Relaxed structures from a DFT study of Ba on Si's site in HfSiO4 (I41/amd)

They can include metastable forms and reference structures, such as a clean host or a free molecule. Learned potentials proposed many of the starting structures, and made any amorphous part.

A periodic cell (BaHf16O64Si15, charge +3, net moment 1 μB), relaxed in HSE06 with forces of up to 0.25 eV/Å left:
96
Lattice="6.5812 -6.5812 5.9708 6.5812 6.5812 5.9708 -6.5812 -6.5812 5.9708" pbc="T T T"
O 1.219 -1.639 2.631
O -1.199 -1.521 2.646
Si 0.021 -1.606 3.719
Hf 3.183 1.621 3.763
O 3.369 -2.895 4.183
O 3.317 -0.46 4.159
O -0.003 -2.853 4.772
O 0.048 -0.452 4.85
Hf -0.013 -4.918 5.233
Si 3.336 -1.661 5.24
O -4.54 -5.036 5.625
O 2.096 -4.963 5.621
O 4.598 -5.018 5.689
O -2.115 -4.94 5.656
O 4.583 1.633 5.683
O 2.218 1.633 5.774
O 2.112 -1.673 6.31
O 4.542 -1.608 6.343
Si -3.344 -4.966 6.726
Si 3.302 -4.974 6.66
Hf -0.008 -1.683 6.657
Hf 6.594 4.886 6.671
Hf 6.6 -1.301 6.843
Si 3.436 1.645 6.804
O 6.733 -6.145 6.929
O -0.079 -6.174 7.105
O -0.059 -3.754 7.092
O 6.585 2.927 7.146
O 6.636 0.611 7.159
O -3.335 -6.171 7.798
O 3.353 -6.13 7.806
O 3.335 -3.761 7.769
O -3.431 -3.731 7.768
O 3.417 0.427 7.855
O 3.401 2.859 7.859
Hf 3.304 -8.259 8.218
Hf -3.302 -8.215 8.214
Si -0.192 -4.963 8.152
Ba 5.988 -4.244 8.245
Hf 3.242 -1.608 8.207
Si 6.608 1.789 8.273
O -1.213 -8.224 8.613
O 1.215 -8.167 8.612
O 1.205 -1.753 8.575
O -1.226 -1.741 8.561
O 7.757 -1.705 8.617
O 5.391 -1.645 8.651
O 1.015 -4.99 9.245
O -1.33 -4.949 9.274
O 5.398 1.68 9.328
O 7.825 1.697 9.308
O 7.776 -5.021 9.519
Hf 2.94 -4.972 9.571
Si -0.018 -1.776 9.619
Si 0 -8.158 9.652
Hf 3.333 1.629 9.744
Hf 9.88 1.632 9.676
Si 6.601 -1.62 9.765
O 3.232 -9.442 10.145
O 3.168 -7.017 10.082
O 3.252 -2.907 10.074
O 9.867 -2.869 10.117
O 3.295 -0.476 10.111
O 9.873 -0.444 10.094
O -0.004 -9.628 10.512
O 4.847 -5.056 10.472
O 0.003 -2.936 10.743
O -0.024 -0.573 10.682
O -0.011 -7.066 10.826
O 6.574 -2.886 10.767
O 6.617 -0.412 10.796
Hf 0.049 -11.758 10.961
Si 3.239 -8.201 11.191
Hf -0.059 -4.912 11.172
Si 3.291 -1.699 11.177
Si 9.877 -1.652 11.186
Hf 6.853 -4.992 11.331
O 2.116 -4.951 11.55
O 4.678 -4.698 11.838
O 0.055 -9.804 11.917
O 4.475 -8.2 12.241
O 2.069 -1.676 12.242
O 2.047 -8.126 12.292
O 4.503 -1.692 12.258
O 8.676 -1.646 12.283
O 11.102 -1.628 12.259
Si 3.23 -4.927 12.711
Hf 6.58 -1.662 12.687
O 6.655 -6.208 13.109
O 6.727 -3.721 13.162
O 3.259 -6.155 13.741
O 3.259 -3.726 13.773
Si 6.631 -4.985 14.15
Hf 3.308 -8.256 14.163
O 7.853 -5.068 15.205
O 5.378 -5.038 15.173

A periodic cell (BaHf16O64Si15, charge +3, net moment 1 μB), relaxed in DD-RSH-CAM with forces of up to 0.22 eV/Å left:
96
Lattice="6.5812 -6.5812 5.9708 6.5812 6.5812 5.9708 -6.5812 -6.5812 5.9708" pbc="T T T"
O 1.222 -1.615 2.644
O -1.201 -1.515 2.679
Si 0.028 -1.6 3.719
Hf 3.349 1.628 3.768
O 3.335 -2.853 4.172
O 3.313 -0.432 4.168
O -0.006 -2.826 4.782
O 0.113 -0.417 4.82
Hf -0.026 -4.937 5.206
Si 3.329 -1.642 5.237
O -4.48 -4.978 5.589
O 2.054 -4.984 5.623
O -2.096 -4.944 5.667
O 4.504 -4.945 5.656
O 2.206 1.648 5.733
O 4.562 1.64 5.673
O 2.117 -1.649 6.305
O 4.529 -1.595 6.333
Si -3.333 -4.961 6.72
Si 3.249 -4.964 6.658
Hf 0.002 -1.699 6.656
Hf 6.6 5.026 6.672
Hf 6.608 -1.303 6.832
Si 3.403 1.652 6.79
O 6.655 -6.16 6.856
O -0.062 -6.178 7.107
O -0.037 -3.771 7.086
O 6.582 2.953 7.145
O 6.622 0.622 7.165
O -3.303 -6.151 7.806
O 3.342 -6.109 7.807
O 3.279 -3.763 7.769
O -3.402 -3.748 7.79
O 3.393 0.438 7.833
O 3.369 2.853 7.845
Si -0.139 -4.97 8.142
Hf 3.317 -8.255 8.215
Hf -3.31 -8.213 8.205
Ba 5.877 -4.375 8.172
Hf 3.248 -1.605 8.204
Si 6.601 1.818 8.259
O -1.217 -1.774 8.543
O -1.205 -8.213 8.623
O 1.203 -8.179 8.62
O 1.201 -1.762 8.553
O 5.411 -1.704 8.63
O 7.765 -1.701 8.603
O 1.03 -4.999 9.257
O -1.276 -4.945 9.261
O 5.4 1.692 9.318
O 7.804 1.708 9.303
O 7.795 -5.078 9.497
Hf 2.939 -4.968 9.594
Si -0.012 -1.797 9.598
Si 0 -8.169 9.666
Si 6.612 -1.67 9.741
Hf 9.88 1.645 9.708
Hf 3.322 1.641 9.751
O 3.261 -9.419 10.132
O 3.16 -7.013 10.084
O 3.267 -2.906 10.078
O 9.854 -2.876 10.124
O 3.313 -0.491 10.102
O 9.873 -0.465 10.093
O -0.022 -9.631 10.523
O 4.84 -5.09 10.532
O -0.022 -0.592 10.628
O 6.639 -2.96 10.706
O 0.012 -2.944 10.71
O -0.006 -7.066 10.824
O 6.599 -0.477 10.786
Hf 0.059 -11.809 11.044
Si 3.25 -8.194 11.182
Hf -0.039 -4.875 11.217
Si 3.308 -1.701 11.176
Si 9.872 -1.657 11.191
Hf 6.8 -4.988 11.43
O 2.127 -4.947 11.576
O 0.052 -9.798 11.927
O 4.654 -4.66 11.871
O 4.482 -8.178 12.226
O 2.106 -1.686 12.244
O 4.523 -1.708 12.244
O 2.069 -8.13 12.286
O 8.67 -1.65 12.277
O 11.078 -1.652 12.261
Si 3.22 -4.917 12.742
Hf 6.588 -1.656 12.704
O 6.623 -6.193 13.135
O 6.711 -3.749 13.192
O 3.258 -6.145 13.752
O 3.258 -3.729 13.796
Hf 3.311 -8.247 14.157
Si 6.616 -4.993 14.211
O 7.842 -5.084 15.229
O 5.372 -5.043 15.211
